Benchmark for K2S3O6 (Pnma)

Density
- lab: 2.304 g/cm³ (orthorhombic)
- lab: 2.32 g/cm³ (K5_1 type)
- lab: 2.33 g/cm³
- lab: 2.308 g/cm³
- calculated, r2SCAN meta-GGA: 2.33 g/cm³

Volume
- lab: 17.43 Å³/atom (diffraction)
- calculated, r2SCAN meta-GGA: 17.49 Å³/atom

Static dielectric constant
- lab: 5.7 (293 K, at 1.8 MHz)
- calculated, r2SCAN meta-GGA: 5.56

Formation energy
- lab: -1678.2 kJ/mol, or -1.5812 eV/atom (formation enthalpy, K5_1 type, 298 K)
- lab: -409.7 kcal/mol, or -1.615 eV/atom (formation enthalpy)
- lab: -405.85 kcal/mol, or -1.5999 eV/atom (formation enthalpy)
- calculated, r2SCAN meta-GGA: -1.598 eV/atom